Calculated properties

RbLiSnSe3 (space group P2_1/m) was studied in r²SCAN+rVV10, where its volume equals 27.2 Å³/atom.

Within r²SCAN, DyHg (space group Pm-3m) is found to have a volume of 25.1 Å³/atom. When DyHg (Pm-3m) is measured, the volume is 24.84 Å³/atom (diffraction).

ordered In0.4Ga0.6 (space group R-3m) was studied in r²SCAN, where its volume equals 21.5 Å³/atom.

Sr3InP3 (space group Cmce) was studied in r²SCAN+rVV10, where its volume equals 28.3 Å³/atom. Measurements on Sr3InP3 (Pnma) find a volume of 27.47 Å³/atom (diffraction).

Within r²SCAN, Ba3Au4Ga2 (space group C2/m) is found to have a volume of 28.3 Å³/atom.

Y3InO (space group P4/nmm) was studied in r²SCAN, where its volume equals 23.4 Å³/atom.

Ce2Ni3PtSi4 (space group P-4m2) was studied in r²SCAN, where its volume equals 15.8 Å³/atom.

Within r²SCAN, SrAgZn3 (space group Cmcm) is found to have a volume of 20.9 Å³/atom.

Within r²SCAN+U, KNi(SO4)F (space group Pna2_1) is found to have a volume of 13.8 Å³/atom. As measured, KNi(SO4)F (Pna21) has a volume of 13.74 Å³/atom (295 K, diffraction).

Within r²SCAN+rVV10, C7H3NO4Pb (space group P2_1/c) is found to have a volume of 11.3 Å³/atom.

Sc2ZrNi4Ge2Si2 (space group Immm) was studied in r²SCAN, where its volume equals 14.5 Å³/atom.

Ca4MgRu (space group C2/c) was studied in r²SCAN, where its volume equals 31.3 Å³/atom.

Zr2Au3 (space group I4/mmm) was studied in r²SCAN, where its volume equals 19.3 Å³/atom.

Within r²SCAN, Li4BaYb2As4 (space group Immm) is found to have a volume of 21.1 Å³/atom.

Within r²SCAN+U, VO(SO4) (space group P-1) is found to have a volume of 12.8 Å³/atom. In experiments on VO(SO4) (Pnma), the volume is 11.72 Å³/atom (diffraction).

ordered Sr0.5Ca0.5Rh2 (space group F-43m) was studied in r²SCAN, where its volume equals 18.3 Å³/atom.

RbKCd2Cl6 (space group Cmcm) was studied in r²SCAN+rVV10, where its volume equals 30.2 Å³/atom.

Within r²SCAN+rVV10, C6H13InO3 (space group P1) is found to have a volume of 9.5 Å³/atom. When it is measured, the volume is 10.25 Å³/atom (100 K, diffraction).

In5Bi6 (space group Immm) was studied in r²SCAN+rVV10, where its volume equals 29.9 Å³/atom.

Within r²SCAN, W2Pd9Cu (space group P4/mmm) is found to have a volume of 14.7 Å³/atom.

FeNiP (space group P4/nmm) was studied in r²SCAN, where its volume equals 11.4 Å³/atom.

La2ZnAl3 (space group P6_3/mmc) was studied in r²SCAN, where its volume equals 22.0 Å³/atom.

Sc4PS4 (space group I4/m) was studied in r²SCAN, where its volume equals 19.9 Å³/atom.

V3Mn2Rh (space group P4/mmm) was studied in r²SCAN, where its volume equals 13.5 Å³/atom.

FeVSe2 (space group P2_1/c) was studied in r²SCAN+rVV10, where its volume equals 19.8 Å³/atom.

Pd2Cu4Au3 (space group C2/m) was studied in r²SCAN, where its volume equals 14.3 Å³/atom.

Within r²SCAN, Y3CrAl3Sn2 (space group P-62m) is found to have a volume of 22.3 Å³/atom.

CrAl2 (space group Pnma) was studied in r²SCAN, where its volume equals 14.8 Å³/atom.

Within r²SCAN, CaIr2O6 (space group Pnma) is found to have a volume of 11.7 Å³/atom.

Within r²SCAN, Ca3MgCu (space group P2_1/m) is found to have a volume of 31.2 Å³/atom.

Within r²SCAN, ZrPt12Sn3 (space group P4/mmm) is found to have a volume of 16.3 Å³/atom.

Rb3TlNp2Se6 (space group C2/m) was studied in r²SCAN+rVV10, where its volume equals 32.3 Å³/atom.